hafnium(IV) sulfide (HfS2) (P-3m1), in the unit cell of HfSe2 by optB88-vdW => lowest optical phonon at the zone centre (negative if imaginary) 125.3 cm⁻¹
ordered PbS0.25Se0.25Te0.5 (C2/m) by DFT-LDA => density 8.552 g/cm³, mean distance to the nearest neighbour 3.013 Å, lattice constant a 14.39 Å, lattice constant b 4.349 Å, lattice constant c 7.532 Å, β of the conventional cell 100.0 °
CsRbHfF6 (P3m1), +3% [11-20] uniaxial strain by r²SCAN => theoretical band gap 7.81 eV
Li2GeTeO6 (R3), -1.5% biaxial strain in the (11-20) plane by HSE06@PBE => theoretical band gap 3.34 eV [experiment: unstrained Li2GeTeO6 (R3): band gap = 4.65 eV (powder, diffuse reflectance)]
Mn3WP2As2 (Pm), +3.6% biaxial strain parallel to (001), zero out-of-plane strain by DFT-LDA => density of states within about 0.2 eV of the Fermi level 0.563 states/eV per atom, spin polarisation near the Fermi level -22.03 %, largest spin moment on one atom 2.072 μB
SbScSe2Te (R3m) by PBE+D3(BJ) => density 5.729 g/cm³, mean distance to the nearest neighbour 2.791 Å, lattice constant a 3.984 Å, lattice constant c 28.62 Å, mean distance from the Sc site to its 6 nearest neighbours 2.816 Å
InGaAsBi (P3m1) by GGA-PBE => volume 31.6 Å³ per atom
GePS3 (Pc) by r²SCAN+rVV10 => mean distance from the Ge site to its first shell of neighbours 2.570 Å
Sn2SeS3, sheet by revPBE => electron affinity 5.15 eV
ordered Ge1.5Si1.5N4 (Pm), +1.6% biaxial strain parallel to (001), zero out-of-plane strain by HSE06@PBE => theoretical band gap 4.49 eV
Hf3NbO8 (I-42m) by GGA-PBEsol (remark: doubtful: the average over energy may be far from the value at the Fermi level itself, and can even change the other way) => density of states within about 0.4 eV of the Fermi level 0.340 states/eV per atom
BaPbO2S (P4/mmm), at 10 GPa by r²SCAN => theoretical band gap 0.00 eV
nickel (Ni) (Fm-3m) by GGA-PBE => density of states within about 0.2 eV of the Fermi level 1.706 states/eV per atom, mean Fermi velocity 2.815 10⁵ m/s, spin polarisation near the Fermi level -79.74 %, largest spin moment on one atom 0.661 μB [experiment: ordered moment = 0.6 μB (fcc, for Ni, 0 K, neutron diffraction)]
TiCoCuAl (P4mm), +1% [100] uniaxial strain by GGA-PBE => density of states within about 0.2 eV of the Fermi level 0.703 states/eV per atom, mean Fermi velocity 2.992 10⁵ m/s
PtPdNi2 (Cm), nonmagnetic calculation by GGA-PBEsol => lattice constant a 8.830 Å, lattice constant b 2.675 Å, lattice constant c 4.411 Å, density 13.77 g/cm³, mean distance to the nearest neighbour 2.517 Å
NiAg2Cu4 (I4mm), at 8 GPa by GGA-PBEsol => density of states within about 0.2 eV of the Fermi level 0.341 states/eV per atom
CdBeSeTe (Pmm2) by DFT-LDA => lowest optical phonon at the zone centre (negative if imaginary) 65.80 cm⁻¹
Y2CdSe4 (Fd-3m), at 1.5 GPa by DFT-LDA => theoretical smallest direct gap 0.357 eV
CuBiSeCl2 (Cmcm), +2.4% biaxial strain in the (001) plane by PET-MAD-S 1.6+D3(BJ) (machine-learned potential) => volume 23.2 Å³ per atom
Hf3SiO8 (Immm), uniaxial ε_[010] = +1.6%, ε_⊥ = 0 by HSE06@PBE => theoretical smallest direct gap 4.634 eV
body-centered cubic elemental sodium by r²SCAN => bulk modulus 8 GPa [experiment: bulk modulus = 6.8 GPa (isothermal)]
molybdenum(IV) selenide (MoSe2), 2D sheet by revPBE => ionization potential 5.25 eV
CuSbF2Br2 (P4mm) by PBE+D3(BJ) => density 5.377 g/cm³, mean distance to the nearest neighbour 2.370 Å, lattice constant a 3.743 Å, lattice constant c 8.447 Å, mean distance from the Br site to its first shell of neighbours 2.639 Å
ordered PbHf0.5Zr0.5O3 (P4/mmm) by GGA-PBEsol => formation energy -2.59 eV per atom